compound  case  experiment  method  result
kesterite-type Cu2ZnGeS4  biaxial ε∥ = +3%, (110) plane  unstrained Cu2ZnGeS4 (kesterite, I-4): optical gap = 1.85 eV (powder, 298 K, direct-transition Tauc plot, synthesized with 5% sulfur excess, diffuse reflectance)  HSE06  calculated band gap 1.82 eV
chalcopyrite CuGaS2  -  volume = 18.75 Å³/atom (diffraction)  PBEsol  volume 18.3 Å³ per atom